Calculated properties

- Be(N3)Cl [#174]: r2SCAN electronic permittivity 2.57
- IrNbO2Cl4 [#12]: r2SCAN electronic permittivity 5.79
- Sr2TiGeO6 [#123]: r2SCAN electronic permittivity 4.86, lowest optical vibration at Γ 98 cm⁻¹, highest vibration at Γ, with the longitudinal shift 784 cm⁻¹, lowest polar vibration 98 cm⁻¹, static birefringence 7.03
- lithium gold fluoride (LiAuF4) [#15]: r2SCAN electronic permittivity 2.54, lowest optical vibration 70 cm⁻¹, highest vibration at Γ, with the longitudinal shift 642 cm⁻¹, frequency of Li in step with its own copies 353 cm⁻¹
- NbSbO4 [#52]: r2SCAN electronic permittivity 5.52, lowest optical vibration -39 cm⁻¹, highest vibration at Γ, with the longitudinal shift 917 cm⁻¹, largest principal refractive index 2.38, largest principal Born charge of Nb 8.33 e
- Na2GeO3 [Cmc21]: r2SCAN electronic permittivity 2.57, lowest optical vibration at Γ 136 cm⁻¹, highest vibration at Γ, with the longitudinal shift 867 cm⁻¹, mean frequency of the polar vibrations 264 cm⁻¹
- potassium copper gold sulfide (KCuAu2S2) [#11]: PBEsol electronic permittivity 6.99, lowest optical vibration at Γ 28 cm⁻¹, highest vibration at Γ, with the longitudinal shift 412 cm⁻¹, frequency of K in step with its own copies 72 cm⁻¹
- Sm2WSiO8 [I-4]: r2SCAN electronic permittivity 4.09, lowest optical vibration 50 cm⁻¹, highest vibration at Γ, with the longitudinal shift 940 cm⁻¹, width of negative permittivity between 770 and 1250 cm⁻¹ 105 cm⁻¹
- perovskite ErScO3: r2SCAN electronic permittivity 4.32, lowest optical vibration at Γ 76 cm⁻¹, highest vibration at Γ, with the longitudinal shift 709 cm⁻¹, mean frequency of the polar vibrations 135 cm⁻¹
- ScOBr [#59]: r2SCAN electronic permittivity 3.82
- potassium gold oxide (KAuO2) [#63]: HSE06 electronic permittivity 3.21, lowest optical vibration at Γ 84 cm⁻¹, highest vibration at Γ, with the longitudinal shift 701 cm⁻¹
- NbO2(ClO2) [#11]: r2SCAN electronic permittivity 4.55
- cesium palladium phosphide (Cs2PdP2) [#63]: r2SCAN electronic permittivity 6.68
- SbAsO4 [#62]: r2SCAN electronic permittivity 3.65, lowest optical vibration at Γ 37 cm⁻¹, highest vibration at Γ, with the longitudinal shift 917 cm⁻¹
- sodium magnesium vanadium oxide (NaMgVO4) [#63]: r2SCAN electronic permittivity 3.23, lowest optical vibration at Γ 76 cm⁻¹, highest vibration at Γ, with the longitudinal shift 1008 cm⁻¹, lowest polar vibration 80 cm⁻¹, static birefringence 1.92
- YBiXe2F6 [Fm-3m]: r2SCAN electronic permittivity 2.94, lowest optical vibration at Γ 48 cm⁻¹, highest vibration at Γ, with the longitudinal shift 471 cm⁻¹
- Lu2Zr3O9 [P1]: r2SCAN electronic permittivity 4.55, lowest optical vibration at Γ 58 cm⁻¹, highest vibration at Γ, with the longitudinal shift 765 cm⁻¹, mean frequency of the polar vibrations 136 cm⁻¹
- lutetium magnesium fluoride (LuMgF5) [#51]: r2SCAN electronic permittivity 2.08, lowest optical vibration at Γ 21 cm⁻¹, highest vibration at Γ, with the longitudinal shift 650 cm⁻¹
- RbVB2O6 [Pmn21]: r2SCAN electronic permittivity 3.38, lowest optical vibration at Γ 16 cm⁻¹, highest vibration at Γ, with the longitudinal shift 1525 cm⁻¹
- β-TaON: r2SCAN electronic permittivity 7.90, lowest optical vibration at Γ 130 cm⁻¹, highest vibration at Γ, with the longitudinal shift 845 cm⁻¹
- hexagonal La2O2S: r2SCAN electronic permittivity 4.87, lowest optical vibration at Γ 103 cm⁻¹, highest vibration at Γ, with the longitudinal shift 521 cm⁻¹ [experiment: electronic permittivity = 4.67]
- RbI2Br [Pnma]: r2SCAN electronic permittivity 4.36
- cesium bismuth magnesium selenide (CsBiMgSe3) [#63]: r2SCAN electronic permittivity 7.15
- Cu2BeHfTe4 [P-42m]: r2SCAN electronic permittivity 7.72, lowest optical vibration at Γ 65 cm⁻¹, highest vibration at Γ, with the longitudinal shift 432 cm⁻¹, polar coupling factor 1/ε∞ − 1/ε0 0.0122
- BaC4O4 [I4/mcm]: r2SCAN electronic permittivity 3.12, lowest optical vibration at Γ 77 cm⁻¹, highest vibration at Γ, with the longitudinal shift 1820 cm⁻¹
- lanthanum protactinium oxide (LaPaO4) [#141]: r2SCAN electronic permittivity 5.17, lowest optical vibration at Γ 73 cm⁻¹, highest vibration at Γ, with the longitudinal shift 624 cm⁻¹
- lithium magnesium fluoride (Li2MgF4) [#65]: r2SCAN electronic permittivity 1.89, lowest optical vibration 66 cm⁻¹, highest vibration at Γ, with the longitudinal shift 635 cm⁻¹, polar coupling factor 1/ε∞ − 1/ε0 0.415
- BiPO4 [P21/m]: r2SCAN electronic permittivity 3.79, lowest optical vibration at Γ 51 cm⁻¹, highest vibration at Γ, with the longitudinal shift 1164 cm⁻¹
- Ba2TaSbO6 [#146]: r2SCAN electronic permittivity 4.64, lowest optical vibration at Γ 64 cm⁻¹, highest vibration at Γ, with the longitudinal shift 812 cm⁻¹, mean frequency of the polar vibrations 118 cm⁻¹
- tetragonal PdS: r2SCAN electronic permittivity 19.60
- alpha-Li3BN2: HSE06 electronic permittivity 3.58, lowest optical vibration at Γ 98 cm⁻¹, highest vibration at Γ, with the longitudinal shift 1814 cm⁻¹
- Li3PS4 [R3m]: r2SCAN electronic permittivity 4.43, lowest optical vibration at Γ 70 cm⁻¹, highest vibration at Γ, with the longitudinal shift 584 cm⁻¹, mean frequency of the polar vibrations 82 cm⁻¹